Ni3Zn3Pb2 (Pmm2)
functional: MACE-MPA-0 (machine-learned potential)
G$_{H}$: 9.75 GPa
aggregate Young's modulus Y (VRH): 27.69 GPa

sodium lithium niobium selenide NaLiNbSe$_{2}$ (P3m1, No. 156)
functional: PBE+D3(BJ)
remark: without LO-TO splitting
maximum zone-center phonon frequency (no LO-TO splitting): 280 cm-1

InAlPAs (R3m), +3% biaxial strain in the (0001) plane
functional: GGA-PBEsol
min. optical phonon freq. at Γ (imag. as negative): 68.97 cm-1

GeSb$_{2}$Se$_{2}$Te$_{2}$ (I$\bar{4}$m2, No. 119)
functional: PET-OMAD-S (machine-learned potential)
ΔH$_{f}$: -0.07 eV/atom

K6Si2O7 (P21/c)
functional: PBE0@PBE
calculated minimum vertical band gap: 6.107 eV

Zr$_{4}$S$_{5}$Se$_{3}$, two-dimensional crystal, ε$_{biax}$ = +1.6% in plane
functional: GGA-PBEsol
mean distance to the closest neighbouring atom: 2.587 Å
z$_{max}$ − z$_{min}$ of the atomic positions: 3.234 Å
shortest center-to-vertex distance in the S coordination polyhedron: 2.549 Å
longest S–neighbour distance in the first coordination sphere: 2.567 Å

tetragonal LaC$_{2}$ (I4/mmm, No. 139), at p = 8 GPa
functional: r2SCAN+D4
volume per atom: 15.8 Å3/atom
experiment: LaC2 (I4/mmm) at ambient pressure: volume = 16.95 Å³/atom (diffraction)

BiSbSeTe$_{2}$, two-dimensional crystal, ε$_{biax}$ = -1.5% in plane
functional: PBE0@PBE
remark: doubtful: the step to a band edge, which was taken from another method's bands, may not hold here
E$_{vac}$ − E$_{VBM}$: 5.46 eV

gallium aluminum phosphide Ga$_{4}$AlP$_{5}$ (Cm, No. 8), ε$_{biax}$ = +2% in the (001) plane
functional: GGA-PBE
volume per atom: 21.4 Å3/atom

ScAg2Cd (Fm-3m)
functional: GGA-PBEsol
unit-cell parameter a: 6.650 Å
D$_{calc}$: 8.428 g/cm³
mean distance to the closest neighbouring atom: 2.879 Å

Ag2SiTeO6 (R3), +2.4% biaxial strain in the (0001) plane
functional: DFT-LDA
remark: doubtful
strain energy E$_{s}$: 11.60 meV/atom

cubic SrF$_{2}$ (Fm$\bar{3}$m, No. 225)
functional: GGA-PBE
volume per atom: 16.7 Å3/atom
experiment: volume = 15.54 Å³/atom (diffraction)